First-principles data

HSE06 run on aluminum oxyiodide (Pca2₁) finished: calculated least direct gap = 2.80 eV
the study of a defect (r2SCAN+rVV10, against HSE06's band edges) run on hexagonal gallium(II) sulfide, Na at an interstitial site finished: defect's formation energy in mid-gap, under the growth that favours it = 0.52 eV, interstitial's formation energy in mid-gap, from its element = -1.01 eV
r2SCAN run on CdZn₂S₃ (Cc) (remark: no self-trapped carrier was found) finished: hole self-trapping energy = 0.00 eV
HSE06 run on Tl₆WO₁₂ (R3̄) finished: calculated least direct gap = 1.42 eV
r2SCAN run on Hf₈Ti₂FeSb₅ (I422) finished: elongation of the equilibrium shape = 1.02, flatness of the equilibrium shape = 1, share of the equilibrium shape on its main form of face = 22 %, mean surface energy of the equilibrium shape = 1.56 J/m², formation energy of a 5 nm particle = -0.300 eV per atom, sphericity of the equilibrium shape = 0.97
r2SCAN+rVV10 run on CsNdS₂ (R3̄m) finished: density = 4.59 g/cm³, energy above competing phases = -142 meV/atom
r2SCAN run on Sc₆SiS₅ (C2/m) finished: elongation of the equilibrium shape = 1, flatness of the equilibrium shape = 1.002, share of the equilibrium shape on its main form of face = 67 %, mean surface energy of the equilibrium shape = 0.69 J/m², formation energy of a 5 nm particle = -1.799 eV per atom, sphericity of the equilibrium shape = 0.81
r2SCAN+rVV10 run on GaAl4Sb5 (Imm2) finished: calculated band gap = 1.27 eV [experimental value: Al0.8Ga0.2Sb (alloy, F-43m): band gap = 1.49 eV (300 K, cast ingot, p-type 8.6e17 to 2.8e18 cm-3, optical)]
HSE06 run on ZnGaPS (R3m) finished: calculated least direct gap = 2.77 eV, density = 4.06 g/cm³, energy above competing phases = 28 meV/atom
r2SCAN run on beta-Cu2HgI4 (I-42m) finished: volume = 33.4 Å³ per atom [experimental value: volume = 32.45 Å³/atom (diffraction)]
r2SCAN run on (101̄2)-oriented Ni₂Sn surface (P6₃/mmc), no spin finished: surface energy = 1.20 J/m²
HSE06+D3 run on wurtzite-derived zinc antimony nitride (Cmc2₁) finished: formation energy = 0.06 eV per atom
derived from HSE06, and from the study of doping limits (r2SCAN, against HSE06's band edges) run on B-niobium pentoxide finished: span between the two doping limits = 2.61 eV
the study of a defect (r2SCAN, against HSE06's band edges) run on Sr2GeO4 (Pna21), interstitial Fe finished: defect's formation energy in mid-gap, under the growth that favours it = 2.04 eV, interstitial's formation energy in mid-gap, from its element = 2.04 eV
r2SCAN run on HfNb₂Mo (Immm) finished: density = 10.48 g/cm³, energy above competing phases = 20 meV/atom, cohesive energy = 6.27 eV/atom, states at Fermi level = 1.02 per eV per atom
HSE06 run on Ca₂CuZn₂P₃ (P6₃/mmc) finished: calculated band gap = 0.95 eV
r2SCAN run on (221)-oriented TiVTc₂ surface (Fm3̄m) finished: work function = 4.01 eV
evGW0 run on RbBaVS₄ (P2₁/m) finished: calculated band gap = 3.43 eV
r2SCAN+D3 run on SbAsSe₃ (Pnma) finished: exfoliation energy = 24.0 meV/Å²
r2SCAN run on CaNi2F6 (Pbcn), (211) surface finished: surface energy = 0.73 J/m²
r2SCAN run on Sc₂VIr₅B₂ (P4/mbm) finished: formation energy = -0.86 eV per atom
r2SCAN run on (021)-oriented Sc₃CO₂ surface (C2/m) finished: surface energy = 1.71 J/m²
the study of a defect (r2SCAN, against HSE06's band edges) run on rock salt zinc oxide (Fm3̄m), Be at an interstitial site finished: defect's formation energy in mid-gap, under the growth that favours it = 1.25 eV, interstitial's formation energy in mid-gap, from its element = -2.07 eV
r2SCAN+rVV10 run on Ga₆Se₇ (P2₁/m) finished: bulk modulus = 22 GPa